Simulation summary

At the HSE06 level, KTaWSi4N8 [Pmm2, no. 25] shows a calculated band gap of 0.96 eV.

According to r2SCAN, yttrium bismuth vanadium oxide (YBiV2O8) [I-4, no. 82] has a calculated band gap of 2.76 eV. Measurements on Bi0.5Y0.5VO4 (alloy, I41/amd) find a band gap of 2.7 eV (diffuse reflectance onset).